First-principles data

Compound & Symmetry & Case & Functional & Remark & Cell volume per atom [Å³ per atom] & expt. \\
\hline
monoclinic Ga$_2$Al$_2$PSb$_2$As & C2, no. 5 & - & r2SCAN & - & 25.1 & - \\
tetragonal ScPt$_5$P & P4/mmm, no. 123 & - & OFR2 & - & 15.4 & - \\
kesterite-type Cu$_2$ZnSnS$_4$ & - & - & r2SCAN & - & 19.8 & volume = 20.02 Å³/atom (293 K, diffraction) \\
zinc-blende CdS & F-43m & - & WC & - & 24.9 & volume = 24.81 Å³/atom (diffraction) \\
MgCuZn & Imma & - & mBEEF & - & 14.8 & - \\
monoclinic KNa$_2$TlBrCl$_3$ & Pm, no. 6 & - & PBEsol & - & 27.4 & - \\
rhombohedral InGa$_4$PSb$_4$ & R3m, no. 160 & - & r2SCAN & - & 28.3 & - \\
rhombohedral HfCoNiSi$_3$ & R3m, no. 160 & - & LDA & - & 14.0 & - \\
hexagonal BaIn$_5$ & P6/mmm, no. 191 & - & HSE06 & - & 29.7 & - \\
tetragonal K$_4$GaBr$_5$ & I4, no. 79 & biaxially strained by +3% in the (001) plane & PET-MAD-S 1.6 (machine-learned potential) & - & 37.5 & - \\
rhombohedral NiPtF$_6$ & R$\bar{3}$, no. 148 & biaxially strained by +0.75% in the (10$\bar{1}$0) plane & r2SCAN & - & 12.0 & unstrained NiPtF6 (R-3): volume = 12.00 Å³/atom (diffraction) \\
hexagonal TiZn$_3$ & P6$_3$/mmc, no. 194 & - & PET-OMat-S (machine-learned potential) & - & 15.0 & TiZn3 (Pm-3m): volume = 15.20 Å³/atom (diffraction) \\
triclinic SiAsS & P$\bar{1}$, no. 2 & - & PET-MAD-S 1.6+D3(BJ) (machine-learned potential) & - & 23.1 & - \\
orthorhombic BaMg$_2$O$_3$ & Immm, no. 71 & - & r2SCAN & - & 13.2 & - \\
monoclinic VB$_3$ & C2/m, no. 12 & - & PBEsol & - & 7.6 & - \\
rhombohedral Ti$_2$V$_3$Fe & R$\bar{3}$m, no. 166 & - & PBEsol & - & 13.7 & - \\
tetragonal WAu$_2$Ag & P4/mmm, no. 123 & - & HSE06 & - & 16.8 & - \\
monoclinic SbAs$_3$O$_2$S$_4$ & Cm, no. 8 & - & HSE06+D3(BJ) & - & 18.7 & - \\
tetragonal LaOs$_2$Al$_2$B & P4/mmm, no. 123 & - & vdW-DF & - & 17.6 & - \\
Mg7In & Fm-3m & - & AM05 & - & 22.6 & - \\
chalcopyrite CuGaSe2 & I-42d & at 1 GPa & PET-OMAD-S (machine-learned potential) & - & 21.2 & CuGaSe2 (I-42d) at ambient pressure: volume = 21.76 Å³/atom (293 K, diffraction) \\
monoclinic AgHg$_2$AlSe$_2$S$_2$ & Cm, no. 8 & - & PET-MAD-S 1.6 (machine-learned potential) & - & 25.4 & - \\
orthorhombic Al$_4$P$_2$AsSb & Amm2, no. 38 & biaxially strained by -1.5% in the (001) plane & GFN1-xTB (tight binding) & - & 21.9 & - \\
chalcopyrite ZnSiP2 & I-42d & - & SOGGA11 & - & 19.0 & - \\
orthorhombic KLi$_2$F$_3$ & Immm, no. 71 & - & LDA & - & 10.6 & - \\
tetragonal Mg$_2$Y$_3$Sc & P4/mmm, no. 123 & ε_[100] = -3%, uniaxial & PET-OMAD-S (machine-learned potential) & - & 26.8 & - \\
rhombohedral AuSn$_2$ & R$\bar{3}$m, no. 166 & - & HSE06 & doubtful & 25.2 & AuSn2 (Pbca): volume = 23.88 Å³/atom (diffraction) \\
tetragonal SrPdAl$_3$ & I4mm, no. 107 & - & r2SCAN & - & 20.9 & - \\
rhombohedral InBNP & R3m, no. 160 & - & PET-OMAD-S (machine-learned potential) & - & 13.7 & - \\
monoclinic RbNa$_2$Sc$_3$Te$_6$ & Cm, no. 8 & - & HSE06 & - & 31.3 & - \\
orthorhombic SnS & Pnma, no. 62 & biaxially strained by -3.6% in the (010) plane & r2SCAN & - & 24.2 & unstrained SnS (Pnma): volume = 24.31 Å³/atom (diffraction) \\
Ag2In & Cmcm & - & BEEF-vdW & - & 20.5 & - \\